Simulation summary

formula & space group & system & functional & conduction band minimum below the vacuum level [eV] & experiment \\
\hline
MgZnS2 & P3m1 & (11-20) surface, 5.8 Å film & DFT-r2SCAN & 2.86 & - \\
Rb2VCl4Br2 & I4/mmm, #139 & (101) face, t_film = 11.5 Å & DFT-HSE06 & 5.03 & - \\
Rb2SrSn2Se4 & C2/m, #12 & (100) face, t_film = 7.9 Å & DFT-HSE06 & 2.95 & - \\
beta-InSe & P63/mmc & sheet, 2 layers & r²SCAN+rVV10 & 4.43 & InSe (layered, R3m): electron affinity = 4.45 eV (few layers) \\
Cs2SnHg2Te4 & C2/m & (010) surface, 9.4 Å film & sX-LDA & 3.05 & - \\
ZnO2 & Pa-3 & (110) surface, 3.4 Å film & mTASK & 2.58 & - \\
BaPdO3 & P63mc & (10-10) surface, 9.8 Å film & DFT-r2SCAN & 2.20 & - \\
Ti2Se3 & R-3c, #167 & (10-11) face, t_film = 5.2 Å & DFT-r2SCAN & 4.72 & - \\
CaAg2S2 & P-3m1 & (10-11) surface, 9.5 Å film & DFT (LDA) & 3.91 & - \\
LiBaAlF6 & P312, #149 & (11-20) face, t_film = 10.3 Å & SCAN+rVV10 & 1.46 & - \\
GaAl4N5 & Immm, #71 & (001) face, t_film = 7.2 Å & DFT-r2SCAN & 3.66 & - \\
Ag2ClBr & Fmm2, #42 & (100) face, t_film = 16.8 Å & DFT-PBEsol & 4.73 & - \\